Calculated properties

crystal & space group & case & method & remark & result & experimental value \\
\hline
TiPdTe4 & P2/m & - & HSE03 & - & calculated band gap 0.00 eV & - \\
Al₃Hf₂C₄ & #194 & - & GGA-PBE & - & average DOS within approximately ±0.4 eV of the Fermi level 0.100 states/eV per atom & - \\
B2 AlRu & #221 & - & GGA-PBE & - & mean atomic volume 13.5 Å³/atom & volume = 13.39 Å³/atom (diffraction) \\
mawbyite (H₂PbFe₂As₂O₁₀) & - & - & GGA-PBE & - & lattice parameter a 9.344 Å; b 6.256 Å; unit-cell edge length c 7.727 Å; ρ 5.115 g/cm^3; nearest-neighbor distance averaged over all atoms 1.633 Å; conventional-cell β 115.0 ° & a = 9.066, b = 6.286, c = 7.564 Å (X-ray structure refinement, on the paper's own axes); H2PbFe2As2O10 (carminite, Cccm): density = 5.22 g/cm³ \\
CdZnSe2 & P3m1 & - & GGA-PBEsol & - & calculated minimum vertical band gap 0.643 eV & CdZnSe2 (alloy, F-43m): band gap = 2.1 eV (experimental value quoted from Adachi's 2009 compilation) \\
PbZnSeTe & Fmmm & at 4 GPa & PET-OMat-S (machine-learned potential) & doubtful: it relaxed to a cell whose proportions differ from the given one's by over 8% & mean atomic volume 25.1 Å³/atom & - \\
ordered HgS₀.₅Se₀.₅ & #123 & - & MACE-MPA-0 (machine-learned potential) & doubtful: it includes the strain energy of another functional's geometry & relative energy E_rel (reference: Amm2 structure) -62.74 meV atom⁻¹ & - \\
Rb2AuSbI6 & P4/mmm & - & MACE-MPA-0 (machine-learned potential) & - & formation energy -0.86 eV per atom & - \\
Ag₂Li₃F₅ & #71 & -0.8% biaxial strain parallel to (001) & r2SCAN meta-GGA & - & calculated band gap 1.28 eV & - \\
ZrV4N5 & Immm & -1.2% uniaxial strain along [100] & r2SCAN meta-GGA & - & mean atomic volume 9.4 Å³/atom & - \\
ordered Sc₀.₈Ga₀.₂N & #166 & in the unit cell of Sc₄InN₅ & PET-OMAD-S (machine-learned potential) & without LO-TO splitting & highest-frequency Γ mode without LO–TO splitting 629 1/cm & - \\
GaPN2 & P-62m & - & rev-vdW-DF2 & - & mean atomic volume 12.1 Å³/atom & - \\
ordered Cd₀.₅Zn₀.₅Cl₂ & #12 & +2.4% biaxial strain parallel to (100) & PBE+D3(BJ) & - & lattice parameter a 11.62 Å; b 3.780 Å; unit-cell edge length c 6.613 Å; ρ 3.726 g/cm^3; nearest-neighbor distance averaged over all atoms 2.529 Å; d_min(Cd–first shell) 2.653 Å & - \\
CrMoN2 & P63/mmc & +2.4% biaxial strain in the (0001) plane & GGA-PBEsol & - & average DOS within approximately ±0.2 eV of the Fermi level 0.647 states/eV per atom; ΔE vs. the undeformed cell 20.96 meV atom⁻¹; average in-plane stress (σxx + σyy)/2 (tensile > 0) 15.53 GPa & - \\
Ta₂Se₅ & #65 & - & MACE-MPA-0 (machine-learned potential) & without LO-TO splitting & highest-frequency Γ mode without LO–TO splitting 209 1/cm & - \\
ZnCd3O4 & P-43m & - & PBEsol+D3 & - & calculated band gap 0.00 eV & ZnCd3O4 (alloy, Fm-3m): optical gap = 2.8 eV \\